Compound, Symmetry, Case, Theory, Remark, Result, measured
amorphous Ga-Zn-O with Ga:Zn = 1:5, -, "O atom (bonded to 1 Ga and 2 Zn; 3.13 Å from the defect) at an O vacancy (charge +2; the missing O was bonded to 1 Ga and 2 Zn; nearest metals Zn at 2.3 Å, Zn at 2.6 Å, Zn at 2.7 Å, Zn at 2.7 Å and Ga at 3.1 Å)", DFT (r2SCAN), such values missed their lab check; a learned potential made the glass; includes a lasting rearrangement of the glass, quadrupole coupling C_Q of ¹⁷O 4.65 MHz; field-gradient asymmetry η 0.50, -
4H-silicon carbide, -, "substitutional Co impurity at the Si site, 4H polytype, hexagonal (h) Si site, charge +1", DFT-PBEsol, "from a small supercell, whose images affect the defect strongly", on-site force constant of Co (softest direction) 20.5 eV/Å²; on-site force constant of Co (intermediate direction) 20.5 eV/Å²; on-site force constant of Co (stiffest direction) 20.7 eV/Å², -
monoclinic HfO2, P21/c, "interstitial Ru, charge +2, spin 1, about Ci symmetry", r2SCAN on HSE06 geometries, the ground state is unsure, net spin on all the Hf atoms -0.01 electrons; net spin on all the O atoms 0.41 electrons; net spin on all the Ru atoms 1.59 electrons, -
(100)-oriented ruthenium surface, "Fm-3m, #225", "17.0 Å slab, relaxed in the 1×1 cell, cut between atomic planes 1.89 Å apart", DFT (r2SCAN), r2SCAN probably overstates the clean faces' magnetism, work function 4.89 eV, "Ru (hcp, P63/mmc): work function 5.1 eV ((100) face)"
Si dangling bond (three Si back-bonds) near the interface of SiO2 on Si0.75Ge0.25(001) coherently strained to Si, -, "0.8 Å into the Si0.75Ge0.25 from interface 2, total charge 0, reaction: Si• + NH3 → Si-NH2 + H", r2SCAN+rVV10 + transition-state theory with a kT/h prefactor, "one path at one site in one model; the bonds that change differ from those named; the released atom ends up bonded, not free; the products have a lower arrangement; not checked against measurements", log10 of the zero-point-corrected reverse rate per second (at 125 °C) 4.5; log10 of the zero-point-corrected reverse rate per second (at 400 °C) 8.2, -
clean (110) facet of W, -, "reaction [S]* + Mo(NMe2)4 → NMe2* + [S]Mo(NMe2)3* (Mo(NMe2)4 = tetrakis(dimethylamido)molybdenum) at a full inhibitor layer of butanethiol (bound by BuSH → C4H9* + S* + ½ H2; 2.7 per nm²), 1.48 nm² cell, gas at 10 Pa", transition-state theory on rev-vdW-DF2//r2SCAN+rVV10, "not checked against measurements; from a constrained structure, not a true saddle; the product can fall back, so it assumes a further step that takes 1 s; the top may be a constrained point on the way into the layer; with estimated vibrations", "log10 of the net rate per site in s⁻¹, ignoring competing reactions (150 °C) -11.3; log10 of the net rate per site in s⁻¹, ignoring competing reactions (250 °C) -12.6; log10 of the net rate per site in s⁻¹, ignoring competing reactions (350 °C) -13.4", -
the reaction CH3CH(CH3)NCHCNC(CH3)CH3* + O* → CH3CH(CH3)NCHCNC(CH2)CH3* + OH* on Ni(111), -, -, rev-vdW-DF2, this method missed its lab check, activation barrier from the separately adsorbed reactants 0.83 eV, -
AlCl3 adsorbed on silicon (100)-(2×1) terminated with one F per dimer atom, -, "coverage 0.85 per nm², intact", r2SCAN+rVV10, "at best metastable, as a reacted form is lower in r2SCAN+rVV10", deformation energy of the surface 0.34 eV; deformation energy of the adsorbate 0.24 eV; interaction energy of the deformed adsorbate and surface -1.62 eV; nonlocal dispersion term of the adsorption energy -0.40 eV; zero-point energy change on adsorption 0.03 eV; highest harmonic wavenumber of the adsorbate 613 cm-1, -
a shorted capacitor of wurtzite AlN (0001) between Nb-ended NbN(111) electrodes, -, "8 cation planes thick, rock-salt NbN strained to fit the film, abrupt single-domain model, planes counted from the interface that the polarization points away from", r2SCAN+rVV10, not checked against measurements; an electrode reconstructed, out-of-plane polar cation-anion offset in cation plane 7 0.58 Å; out-of-plane polar cation-anion offset in cation plane 8 0.61 Å, -
aqueous reaction CH3COOH + Si(OH)3(OB(OH)2) → B(OH)2(OC(O)(CH3)) + Si(OH)4, -, "undissociated molecules at 1 mol/L in pure water, no explicit solvent", LC-ωPBE-D3(BJ)/SMD//B3LYP-D4, checked against only a few measurements, Gibbs energy of reaction at 25 °C 21.3 kJ/mol, -
zinc blende ZnS, "F-43m, #216", "substitutional Al impurity at the Zn site, in its lowest form at each charge", DD-r2SCAN, not checked against measurements, "relaxation volume (charge +1, Fermi level at the valence band top) 2.5 Å³; relaxation volume (charge +1, Fermi level at the conduction band bottom) 12.4 Å³; slope of the formation energy with tensile biaxial strain in the (001) plane (charge +1, Fermi level at the valence band top) -10 meV/%; slope of the formation energy with tensile strain under uniaxial stress along [110] (charge +1, Fermi level at the valence band top) -5 meV/%", -
amorphous Al2O3 film surface with an areal OH density of 7.2/nm², -, "MoCl5 adsorbed on a full inhibitor layer of methanesulfonic acid (bound by MeSO3H + OH* → CH3SO3* + H2O; 3.6 per nm²), less one molecule per cell,, 1.11 nm² cell", transition-state theory on optB88-vdW//r2SCAN+rVV10, "not checked against measurements; one patch of a glass that a learned potential made; the adsorbed precursor has a lower state, perhaps behind a barrier; the slab has a lower form; with estimated vibrations", Arrhenius activation energy of molecular desorption (400 °C) 1.19 eV; log10 of the rate constant of molecular desorption in s⁻¹ (250 °C) 5.8; log10 of the rate constant of molecular desorption in s⁻¹ (400 °C) 8.4; log10 of the rate constant of molecular desorption in s⁻¹ (550 °C) 10.0, -
low-density a-InGaZnO4 (ρ = 5.24 g/cm³), -, "In atom (neighbours O at 2.13, 2.15, 2.17, 2.18, 2.22 and 2.45 Å; nearest metal In at 3.22 Å; 4.48 Å from the defect) at an O vacancy (charge +1; the missing O was bonded to 2 In and 1 Zn; nearest metals In at 2.0 Å, In at 2.0 Å, Zn at 2.2 Å, Zn at 3.1 Å and Ga at 3.1 Å)", DFT (r2SCAN), a learned potential made the glass; this form is never the stable one in HSE06, net s spin on the atom (in its PAW sphere) 0.003 electrons; net p spin on the atom (in its PAW sphere) 0.001 electrons; net d spin on the atom (in its PAW sphere) 0.001 electrons, -
gas-phase reaction GaEt3(SMe2) → GaEt3 + Me2S, -, -, PBE0-D3(BJ), this method missed its lab check, bond dissociation enthalpy at 298 K 59.4 kJ/mol; reaction entropy at 298 K and 1 bar 165 J/(mol K), -
NH2/NH-terminated β-Si3N4(0001) with 6.0 NH2 nm⁻² and 6.0 NH nm⁻², -, "Hf atom (in C12H27HfO3; bonded to 3 O, and to 2 N of the surface) of the adsorbed product of the step N-H* + Hf(OtBu)4 → N-Hf(OtBu)3* + tBuOH, coverage 0.67 per nm²", r2SCAN ΔSCF on r2SCAN+rVV10 geometries, "its lab check passed, but had no case like this; its calibration, in a metal, may not carry over; the product may have lower forms; less sure for a transition metal in a compound", "core-level Hf 4f7/2 binding energy (from the vacuum level of the adsorbate-free surface, calibrated to one measured line) 20.02 eV", -
dissociative ionization of gaseous Co(SiCl3) by electron impact yielding Co⁺ + SiCl3 + 2 e⁻, -, -, PBE0-D3(BJ)//ωB97X-D3(BJ), not checked against measurements, thermochemical threshold energy at 0 K 10.21 eV, -